First-principles data

When O₈P₂RbTa in C2/m is calculated with HSE06 hybrid DFT, the calculated smallest direct gap is 5.120 eV.
We ran HSE06@PBE on Cd6S2Se3Te in Pm (+1.6% uniaxial strain along [001], other dimensions held) and found that its calculated smallest direct gap is 1.005 eV.
When BaSrY2O5 in P-1 (+0.75% biaxial strain in the (001) plane) is calculated with HSE06 hybrid DFT, the calculated smallest direct gap is 4.778 eV.
When C₈H₄F₂O₂ in C2/c is calculated with HSE06+D3(BJ), the calculated smallest direct gap is 5.124 eV.
When ScCl3 in P21/c (at 8 GPa) is calculated with evGW0@PBEsol, the calculated smallest direct gap is 5.477 eV.
We ran DFT-LDA on ZnAl4Sb4S in R3m and found that its calculated smallest direct gap is 0.422 eV.
In experiments on unstrained ZnGa2Se4 (defective stannite, I-42m), the band gap is 2.32 eV (single crystal, 298 K, optical absorption). We ran r2SCAN0 on ZnGa₂Se₄ (zinc gallium selenide) in Fd3̄m ([110] axis strained uniaxially by -4.5%) and found that its calculated smallest direct gap is 2.144 eV.
We ran DD-RSH-CAM on C₅H₈F₄N₂O in C2/c (at 2 GPa) and found that its calculated smallest direct gap is 9.837 eV.
When kesterite CZTS is calculated with HSE06 hybrid DFT, the calculated smallest direct gap is 1.484 eV.
We ran HSE06 hybrid DFT on GeSi₅ in Fmm2 and found that its calculated smallest direct gap is 0.928 eV.
When Sr3Y2MoO9 in P-3m1 (on the lattice of Ba3Y2MoO9) is calculated with revTPSS, the calculated smallest direct gap is 2.112 eV.
When ScAsO₄ (scandium arsenate) in P2₁/c is calculated with vdW-DF-cx, the calculated smallest direct gap is 1.899 eV.